Calculated properties

| Compound | Symmetry | System | measured | Functional | Result |
|---|---|---|---|---|---|
| Cu2TeBr6 | R-3, no. 148 | +2.4% [1-100] uniaxial strain | - | optPBE-vdW | energy relative to the unstrained cell 1.284 meV/atom; uniaxial stress, positive in tension 0.573 GPa |
| Ca3AsIBr2 | P4/mmm, no. 123 | - | - | PBEsol | calculated band gap 1.3 eV |
| trigonal Se | P3121, no. 152 | (10-10) plane strained biaxially by -3% | unstrained Se (P3221): smallest direct gap = 1.95 eV (at an unstated temperature) | EV93 | calculated smallest direct gap 1.651 eV |
| Ba2InRh3O8 | R3m, no. 160 | - | - | PBE0-1/3 | volume 15 Å³ per atom |